DFT results

Within r²SCAN+rVV10, a 2D form of trigonal zirconium(IV) molybdate in #164 (1-layer) (remark: doubtful: it includes the strain energy of another functional's geometry) is found to have a formation energy of -2.50 eV per atom. HfTiGe2 in Amm2 was studied in vdW-DF2 (remark: doubtful: it includes the strain energy of another functional's geometry), where its formation energy equals -0.14 eV per atom. Within LDA, monoclinic Cu3Al2 in #12 (remark: doubtful: it includes the strain energy of another functional's geometry) is found to have a formation energy of -0.19 eV per atom. Experiment gives Cu3Al2 (phase not stated) a formation enthalpy of -26.2 kcal/mol (298 K). Within r2SCAN, tetragonal TaRuN in #129 (remark: doubtful: it includes the strain energy of another functional's geometry) is found to have a formation energy of -0.69 eV per atom. Within PBE, orthorhombic VNbO4 in #44 (remark: doubtful: it includes the strain energy of another functional's geometry) is found to have a formation energy of -2.45 eV per atom. orthorhombic YSc2N3 in #63 was studied in PBE, where its formation energy equals -1.70 eV per atom. Within PBEsol, KNaI2 in R-3m is found to have a formation energy of -1.53 eV per atom. Within MACE-MPA-0 (machine-learned potential), monoclinic Y2Sc3N5 in #12 is found to have a formation energy of -1.82 eV per atom. Within rVV10, rhombohedral GeBi2Te4 in #160 is found to have a formation energy of -0.18 eV per atom. In experiments on GeBi2Te4 (R-3m), the formation enthalpy is -149.8 kJ/mol (powder, 298 K, EMF of concentration cells). A 2D form of rhombohedral BiSbSe2Te in #160 (1-layer) was studied in rVV10, where its formation energy equals -0.15 eV per atom. trigonal ordered GaTe0.5Se0.5 in #156 was studied in MACE-MPA-0+D3(BJ) (machine-learned potential), where its formation energy equals -0.44 eV per atom. Within PBE+D3(BJ), a sheet of In4S3Te3 in Cm (1 layer) is found to have a formation energy of -0.35 eV per atom. trigonal In3PAs2 in #156 was studied in PBE, where its formation energy equals -0.23 eV per atom. orthorhombic V3B4 in #71 was studied in LDA (remark: doubtful: it includes the strain energy of another functional's geometry), where its formation energy equals -0.88 eV per atom. When it is measured, the formation enthalpy is -486.6 kJ/mol, or -0.72047 eV/atom (298 K). Within PBE, defect chalcopyrite cadmium selenogallate in #82 is found to have a formation energy of -0.62 eV per atom. Within r²SCAN+D3(BJ), CaSiGe in R3m (remark: doubtful: it includes the strain energy of another functional's geometry) is found to have a formation energy of -0.49 eV per atom.